Simulation summary

At the rVV10 level, c-boron nitride shows a V/N of 6.0 Å3/atom. When it is measured, the volume is 5.91 Å³/atom (diffraction).
At the DFT-HSE06 level, Zn3In2S6 in P3m1 shows a V/N of 21.8 Å3/atom. When it is measured, the volume is 22.29 Å³/atom (diffraction).
At the PBE+D3 level, rhodium triantimonide (RhSb3) in Im-3 shows a V/N of 24.9 Å3/atom. In the lab, it shows a volume of 24.59 Å³/atom (diffraction).
At the HSEsol level, bcc caesium shows a V/N of 115.0 Å3/atom. Experiment gives it a volume of 110.45 Å³/atom (5 K, diffraction).